DFT results

Compound  Symmetry  System  measured  Theory  Result
orthorhombic Fe₂Ru₃Al  Cmmm, orthorhombic  -  -  r²SCAN  net magnetization 0.00 μB/atom
Cu2WTcO6  R-3  -  -  r2SCAN+U  net magnetization 0.00 μB/atom
Mg2Si2(BF4)3F9  P3  -  -  HSE  computed band gap 9.24 eV
monoclinic Ag₂RhSiSe₅  P2₁, monoclinic  -  -  r2SCAN+rVV10  volumetric mass density 6.10 g/cm3; formation energy with respect to competing phases 71 meV atom⁻¹; cohesive energy of the solid 3.71 eV/atom
monoclinic Ga₃AlO₃  P2₁/c, monoclinic  -  -  r²SCAN  volumetric mass density 4.98 g/cm3; formation energy with respect to competing phases 73 meV atom⁻¹; cohesive energy of the solid 4.81 eV/atom; Fermi-level density of states 0.08 per eV per atom
orthorhombic ZrTaN₃  Pnma, orthorhombic  substrate: Si(001)  -  r²SCAN  in-plane strain for the best simple epitaxial match to the silicon (001) substrate 0.7 %; minimum matching area on Si(001) within 2% lattice mismatch 59 Å²; strain energy on Si(001) 0.9 meV per atom
GeTeSe  P21/m  -  -  vdW-DF-cx  net magnetization 0.00 μB/atom
tetragonal CoInIrS₄  P4₁22, tetragonal  -  -  r2SCAN+rVV10  net magnetization 0.00 μB/atom
tetragonal Ti₅SiSb₂H₂  I4/mcm, tetragonal  -  -  r²SCAN  volumetric mass density 6.04 g/cm3; cohesive energy of the solid 4.45 eV/atom; Fermi-level density of states 0.583 per eV per atom
tetragonal W₉Si₅  I4/mcm, tetragonal  -  -  r²SCAN  volume per atom 14.4 Å^3/atom
hexagonal NaRaP  P6₃/mmc, hexagonal  -  -  r²SCAN  computed band gap 1.21 eV
orthorhombic CaIrGe₂  Cmcm, orthorhombic  -  -  r²SCAN  bulk modulus B_0 76 GPa
tetragonal ScTaGe  I4/mmm, tetragonal  -  -  r²SCAN  volumetric mass density 8.74 g/cm3; cohesive energy of the solid 5.93 eV/atom; Fermi-level density of states 0.673 per eV per atom
CsLiCo2Si4O10F2  C2/m  -  -  r2SCAN+U+rVV10  volume per atom 12.4 Å^3/atom
perovskite KNiF3  Pm-3m  -  bulk modulus = 85 GPa (from the measured elastic constants of Rousseau et al. 1974)  r2SCAN+U  bulk modulus B_0 86 GPa
monoclinic Hf₂SnO₅  P2₁/c, monoclinic  -  -  r2SCAN+rVV10  E_form -3.23 eV/atom